DFT results

## SrAuSi3 in I4mm, tetragonal
PBE+D3 results
lowest optical phonon frequency at Γ (imaginary shown as negative): 103.8 cm⁻¹

## Al3Ga2P3As2 in R3m, rhombohedral
DFT-LDA results
heat of formation: -0.49 eV atom⁻¹

## Sr2CrHfO6 in Fm-3m, cubic
GGA-PBEsol results
V/N: 12.2 Å^3/atom

## ZnS in P63mc, hexagonal, +0.75% uniaxial strain along [0001]
PET-MAD-S 1.6 (machine-learned potential) results
V/N: 19.7 Å^3/atom
measured: unstrained ZnS (16-layer polytype, P63mc): volume 19.78 Å³/atom (diffraction)

## In2Al2BAs5 in Cm, -2% biaxial strain in the (001) plane
HSE06@PBE results
calculated minimum vertical band gap: 1.092 eV

## KGaSnO4 in P63, hexagonal
GGA-PBEsol results
remark: doubtful
directionally averaged hole effective mass (harmonic mean): 3.293 m_e

## VSnSe4, two-dimensional structure
GGA-PBEsol results
remark: doubtful
magnetic moment: 0.13 μB/atom

## Sc4GaN5 in Immm
r2SCAN meta-GGA results
bulk modulus: 214 GPa

## Sn2Si3CGe4 in Imm2, orthorhombic
PET-OMAD-S (machine-learned potential) results
heat of formation: 0.26 eV atom⁻¹

## FeCoNi in P3m1, trigonal
WC results
magnetic moment: 1.52 μB/atom
measured: Fe0.3333Co0.3333Ni0.3333 (alloy, Fm-3m): saturation moment per atom 1.7 μB (5 K, SQUID magnetometry)

## GaBP2 in P3m1, trigonal, -1% uniaxial strain along [0001]
HSE06@PBE results
calculated energy gap: 1.12 eV

## WMoSe2Te2 in P-6m2, hexagonal
HSE06@PBE results
calculated minimum vertical band gap: 0.980 eV